DFT results

We ran TASK on orthorhombic indium vanadate ((100) in-plane biaxial strain of +1.5%) and found that its theoretical min. direct gap is 4.052 eV. We ran DD-r2SCANH on Be₂SSe (P-4m2, no. 115) (under 1.5 GPa) and found that its theoretical min. direct gap is 4.144 eV. When SnGe (P3m1, no. 156) ((11-20) in-plane biaxial strain of -0.75%) is calculated with HISS, the theoretical min. direct gap is 0.370 eV, the strain energy is 1.479 meV per atom and the mean in-plane normal stress in the tension-positive convention is -1.260 GPa. When ZnWO₄ (zinc tungstate) (P2/c, no. 13) (under uniaxial strain of -1.2% in the [001] direction) is calculated with GW (G₀W₀@HSE06), the theoretical min. direct gap is 4.961 eV. When LaInO₃ (lanthanum indate) (P6₃/mmc, no. 194) is calculated with r2SCAN+SOC, the theoretical min. direct gap is 2.945 eV. We ran HISS on W₂TiMoTe₈ (P-6m2, no. 187) (under uniaxial strain of +1.5% in the [11-20] direction) (remark: doubtful) and found that its theoretical min. direct gap is 0.983 eV. When InGaTe3 (Cmc21) (+3% uniaxial strain along [100]) is calculated with HSE06+D3(BJ), the theoretical min. direct gap is 1.028 eV, the strain energy is 4.924 meV per atom and the uniaxial stress (tension positive) is 1.680 GPa. We ran DFT-PBEsol on InAl₃P₄ (Pmm2, no. 25) and found that its theoretical min. direct gap is 1.418 eV. When Na₂Be₂PAs (P-6m2, no. 187) is calculated with rSCAN, the theoretical min. direct gap is 1.911 eV. We ran mBJ on InGaBAlP4 (Pm) (-3.6% uniaxial strain along [001], other dimensions held) and found that its theoretical min. direct gap is 1.232 eV. When AuSbS2 (Pnma) is calculated with DSH, the theoretical min. direct gap is 1.401 eV. When Ba2SrAs2 (P-3m1) (-1.5% biaxial strain in the (0001) plane) is calculated with DFT-HSE06, the theoretical min. direct gap is 1.393 eV, the strain energy is 2.634 meV per atom and the mean in-plane normal stress in the tension-positive convention is -0.730 GPa. When CaGeP₂ (I-42d, no. 122) is calculated with DFT-HSE06, the theoretical min. direct gap is 2.352 eV. We ran mBEEF on Si2ZrTiO8 (Cmm2) and found that its theoretical min. direct gap is 2.444 eV. When CdZrSeO₆ (P312, no. 149) is calculated with B1WC, the theoretical min. direct gap is 3.155 eV. We ran DFT-HSE06 on Cs2Au2HfSe3S (P1) and found that its theoretical min. direct gap is 2.291 eV. We ran DFT-HSE06 on Ba3Bi2 (P-3m1) and found that its theoretical min. direct gap is 0.807 eV. We ran BLYP on CdGa₂Se₄ (cadmium gallium selenide) (P-42m, no. 111) (lattice fixed to that of CdGa₂S₄) and found that its theoretical min. direct gap is 1.517 eV. When unstrained CdGa2Se4 (I-4) is measured, the smallest direct gap is 2.5 eV (direct, photoconductivity). We ran DD-RSH-CAM on alpha-PbO2-type germania and found that its theoretical min. direct gap is 5.564 eV. When GeO2 (rutile, P42/mnm) is measured, the band gap is 4.68 eV (10 K, optical absorption). When YAgHfS₄ (Imma, no. 74) is calculated with DFT-r2SCAN, the theoretical min. direct gap is 1.077 eV. When Al₂Se₃ (aluminum selenide) (Cc, no. 9) is calculated with HISS, the theoretical min. direct gap is 3.467 eV. In the lab, it shows a band gap of 3.1 eV. When alpha-sodium aluminate (R-3m, no. 166) is calculated with CAM-B3LYP, the theoretical min. direct gap is 10.27 eV. When AuGaSe₂ (P4₂/m, no. 84) ((110) in-plane biaxial strain of -1%) is calculated with DFT (LDA), the theoretical min. direct gap is 2.252 eV. We ran PBE0 on BaSn₃Te₄ (Cmmm, no. 65) and found that its theoretical min. direct gap is 1.132 eV. When Ag₂Li₂SrP₂ (R-3m, no. 166) is calculated with revPBE0, the theoretical min. direct gap is 1.898 eV. We ran CAM-B3LYP on TiSnPtS₆ (P3m1, no. 156) (applied [1-100]–[11-20] shear of +5.4%) and found that its theoretical min. direct gap is 3.641 eV. When Cs2KZrOH5 (I4mm) (-1% uniaxial strain along [100]) is calculated with DFT-HSE06, the theoretical min. direct gap is 3.739 eV. When Cu₂ZnSnSe₄ (CZTSe) (I-42m, no. 121) (under uniaxial strain of -0.8% in the [110] direction) is calculated with DFT-HSE06, the theoretical min. direct gap is 0.702 eV, the strain energy is 0.394 meV per atom and the uniaxial stress (tension positive) is -0.660 GPa. When unstrained Cu2ZnSnSe4 (I-4) is measured, the band gap is 1.0 eV. We ran DFT-r2SCAN on Sr₂CP₂BrI (Cm, no. 8) and found that its theoretical min. direct gap is 1.855 eV. We ran DFT-HSE06 on Zn₅S₃Se₂ (I-4m2, no. 119) and found that its theoretical min. direct gap is 2.834 eV. When Ga₂AlP₂As (Imm2, no. 44) (ε_biax = +3% in the (010) plane, all other strains zero) is calculated with HSE12, the theoretical min. direct gap is 2.338 eV. When SbNO (I2₁2₁2₁, no. 24) is calculated with DFT-HSE06, the theoretical min. direct gap is 2.912 eV.